DFT results

With LAK, we obtain for frankdicksonite (BaF2) (at 5 gigapascals) an effective mass of electrons of 0.50 m₀.

With PW91, we obtain for rock-salt SrS [Fm-3m] (-1% uniaxial strain along [001]) (remark: doubtful) an effective mass of electrons of 0.41 m₀.

With r2SCAN, we obtain for w-BN (at 5 gigapascals) an effective mass of electrons of 0.40 m₀.

Calculations on ordered Cd0.5Mg0.5Te [No. 160] with PBE+D3 yield an effective mass of electrons of 0.11 m₀.

When unstrained ZnS (P63mc) is measured, the electron mass is 0.28 m_e (experimental value quoted from Madelung's 1992 compilation). Calculations on hexagonal ZnS (biaxially strained by +3% in the (0001) plane) with WC yield an effective mass of electrons of 0.16 m₀.

Experimentally, unstrained ZnO (P63mc) has an electron mass of 0.23 m_e (single crystal, bare mass, nearly isotropic, cyclotron resonance). Calculations on B4 ZnO (biaxially strained by -1.5% in the (0001) plane) with LDA yield an effective mass of electrons of 0.15 m₀.

In the lab, unstrained BP (zincblende, F-43m) shows an electron mass of 0.67 m_e (300 K). With WC, we obtain for zinc-blende BP [No. 216] ((111)-plane biaxial strain: -4.5%, cell clamped out of plane) an effective mass of electrons of 0.35 m₀.

With PBEsol, we obtain for cubic AlP (biaxially strained by +3% in the (001) plane) (remark: doubtful: the result may have an error that comes from the set-up or the analysis) an effective mass of electrons of 0.36 m₀.